With rVV10, we obtain for trigonal In4TeSeS2 (No. 156) (remark: without LO-TO splitting) an ω_max(Γ) of 241 1/cm.
When BN (hexagonal, P63/mmc) at ambient pressure is measured, the highest zone-centre phonon is 1370 cm⁻¹ (Lorentz oscillator parameters from literature infrared data). Calculations on h-BN (No. 194) (under an applied pressure of 1 GPa) with GFN1-xTB (tight binding) (remark: without LO-TO splitting) yield an ω_max(Γ) of 1260 1/cm.